Computed values

Crystal	Symmetry	Functional	Remark	Result	experiment
Fe3GaGe2	P6/mmm	r²SCAN	-	largest atomic magnetic moment 2.24 Bohr magnetons; volume magnetization μ0M 0.00 T; abs((N_↑ − N_↓)/(N_↑ + N_↓)) at EF 0.00 %; energy advantage of parallel spin alignment over the best alternative arrangement -39 meV per magnetic atom	-
ZrCoNi4	F-43m	r²SCAN	-	largest atomic magnetic moment 1.85 Bohr magnetons; volume magnetization μ0M 0.41 T; abs((N_↑ − N_↓)/(N_↑ + N_↓)) at EF 55 %; energy advantage of parallel spin alignment over the best alternative arrangement 49 meV per magnetic atom	-
CuCrO4	P21/c	r2SCAN+rVV10	the magnetic order is undecided	largest atomic magnetic moment 0.69 Bohr magnetons; volume magnetization μ0M 0.16 T; energy advantage of parallel spin alignment over the best alternative arrangement 1 meV per magnetic atom	-
InNi₇Ag₂₃KF₄₈	P1	r2SCAN+U	-	largest atomic magnetic moment 1.68 Bohr magnetons; volume magnetization μ0M 0.07 T; abs((N_↑ − N_↓)/(N_↑ + N_↓)) at EF 100 %; energy advantage of parallel spin alignment over the best alternative arrangement -56 meV per magnetic atom	-
Mo₃CuBiO₁₂	P2₁/c	r²SCAN	-	largest atomic magnetic moment 1.08 Bohr magnetons; volume magnetization μ0M 0.00 T; energy advantage of parallel spin alignment over the best alternative arrangement -2 meV per magnetic atom	-
La2Gd2Si2O7S3	I41/amd	r²SCAN	the magnetic order is undecided	largest atomic magnetic moment 6.90 Bohr magnetons; volume magnetization μ0M 0.00 T; energy advantage of parallel spin alignment over the best alternative arrangement -1 meV per magnetic atom	-
Rh7Pt3Sn2	P-3m1	r²SCAN	-	largest atomic magnetic moment 0.53 Bohr magnetons; volume magnetization μ0M 0.00 T; abs((N_↑ − N_↓)/(N_↑ + N_↓)) at EF 0.00 %; energy advantage of parallel spin alignment over the best alternative arrangement -15 meV per magnetic atom	-
Co₁₃Mn₈Sb₈	R3m	r²SCAN	-	largest atomic magnetic moment 3.63 Bohr magnetons; volume magnetization μ0M 1.11 T; abs((N_↑ − N_↓)/(N_↑ + N_↓)) at EF 85 %; energy advantage of parallel spin alignment over the best alternative arrangement 35 meV per magnetic atom	-
SnCoFe	P2₁/m	r²SCAN	-	largest atomic magnetic moment 3.01 Bohr magnetons; volume magnetization μ0M 1.07 T; abs((N_↑ − N_↓)/(N_↑ + N_↓)) at EF 50 %; energy advantage of parallel spin alignment over the best alternative arrangement 6.2 meV per magnetic atom	SnCoFe (P63/mmc): saturation moment per atom 0.98 μB (polycrystal, 5 K, SQUID magnetometry)
VAgP₂Se₆	P1	r2SCAN+rVV10	-	largest atomic magnetic moment 1.84 Bohr magnetons; volume magnetization μ0M 0.10 T	VAgP2Se6 (C2): saturation moment per atom 0.15 μB (isothermal magnetization)
RhFe₂BO₆	Pnma	r2SCAN+U	-	largest atomic magnetic moment 3.82 Bohr magnetons; volume magnetization μ0M 0.00 T; energy advantage of parallel spin alignment over the best alternative arrangement -57 meV per magnetic atom	-
V₇Ga₄O₁₆	R3̄m	r²SCAN	the magnetic order is undecided	largest atomic magnetic moment 1.46 Bohr magnetons; volume magnetization μ0M 0.00 T; abs((N_↑ − N_↓)/(N_↑ + N_↓)) at EF 0.00 %	-
TiCuSe₂	R3m	r²SCAN	the magnetic order is undecided	largest atomic magnetic moment 0.82 Bohr magnetons; volume magnetization μ0M 0.15 T; abs((N_↑ − N_↓)/(N_↑ + N_↓)) at EF 95 %; energy advantage of parallel spin alignment over the best alternative arrangement -1 meV per magnetic atom	-
La2YIr	Pnma	r²SCAN	-	largest atomic magnetic moment 0.05 Bohr magnetons; volume magnetization μ0M 0.04 T; abs((N_↑ − N_↓)/(N_↑ + N_↓)) at EF 6 %; energy advantage of parallel spin alignment over the best alternative arrangement 4 meV per magnetic atom	-
ordered Mn₂Ge₀.₅Si₀.₅	P4mm	r²SCAN	-	largest atomic magnetic moment 3.74 Bohr magnetons; volume magnetization μ0M 0.00 T; abs((N_↑ − N_↓)/(N_↑ + N_↓)) at EF 0.00 %; energy advantage of parallel spin alignment over the best alternative arrangement -25.9 meV per magnetic atom	-
Zn₄Ir₂Ni₃GeSb	P3m1	r²SCAN	the magnetic order is undecided	largest atomic magnetic moment 0.30 Bohr magnetons; volume magnetization μ0M 0.00 T; abs((N_↑ − N_↓)/(N_↑ + N_↓)) at EF 0.00 %; energy advantage of parallel spin alignment over the best alternative arrangement -3 meV per magnetic atom	-